{"compound": "sodium copper palladium fluoride Na4CuPdF8", "space_group": "P-1", "method": "PBEsol+U", "computed widest gap in the density of states around E_F [eV]": 1.652, "computed ε(lowest unoccupied) − ε(highest occupied) [eV]": 1.086}
{"compound": "ordered AlSe0.5S0.5", "system": "Cd on the Al site (next to 1 Al and 3 S) in a sheet, doped with 4.17% cadmium", "method": "RPBE", "remark": "doubtful", "valence band maximum below the vacuum level [eV]": 5.86}
{"compound": "In2CS", "space_group": "R3m", "method": "DFT-PBEsol", "lattice constant a [Å]": 3.795, "lattice parameter c [Å]": 19.82}
{"compound": "Co2CuAu3In6", "space_group": "P2/m", "method": "DFT (LDA)", "computed E_g [eV]": 0.00}
{"compound": "tungsten telluride WTe2", "system": "free-standing 2D crystal, +2% in-plane biaxial strain", "method": "MS2", "valence band maximum below the vacuum level [eV]": 4.92}
{"compound": "zinc-blende InP", "space_group": "F-43m", "system": "(110) surface, 16.6 Å film", "method": "DFT (LDA)", "EA [eV]": 4.49, "experiment": "electron affinity = 4.38 eV (single crystal, (110) face, photoelectric threshold minus gap)"}
{"compound": "Hf4C3N", "space_group": "Pm-3m", "system": "Se substituting for C, 1 in 12", "method": "DFT-PBEsol", "remark": "doubtful", "substitution energy E_sub [eV]": 2.05}
{"compound": "CV2", "space_group": "Pbcn", "method": "DFT-PBEsol", "V/N [Å³/atom]": 10.6, "experiment": "volume = 10.99 Å³/atom (diffraction)"}
{"compound": "yttrium aluminum oxide YAlO3", "space_group": "R-3c", "system": "(11-20) slab, 5.3-Å-thick slab", "method": "DFT-PBEsol", "surface energy γ [J/m²]": 1.32}
{"compound": "GeSc2Te4", "space_group": "I-4m2", "method": "DFT-PBE", "lattice constant a [Å]": 5.910, "lattice parameter c [Å]": 11.70, "D_calc [g/cm^3]": 5.468, "avg. NN distance r_NN [Å]": 2.910, "minimum nearest-neighbour distance [Å]": 2.883}
{"compound": "KAuCl4", "space_group": "P21/c", "system": "neutral Au interstitial, 24-atom cell, from the pure elements", "method": "MS2", "remark": "doubtful: it includes the strain energy of another functional's geometry", "formation enthalpy [eV]": 1.23}
{"compound": "ordered In0.5Ga0.5P0.75As0.25", "space_group": "R3m", "system": "Ge on the P site (site 1 of 3), doped with 8.33% germanium", "method": "PBE+D3", "remark": "doubtful", "total magnetic moment per cell [μ_B]": 0.266, "largest local magnetic moment (spin contribution) [μ_B]": 0.041}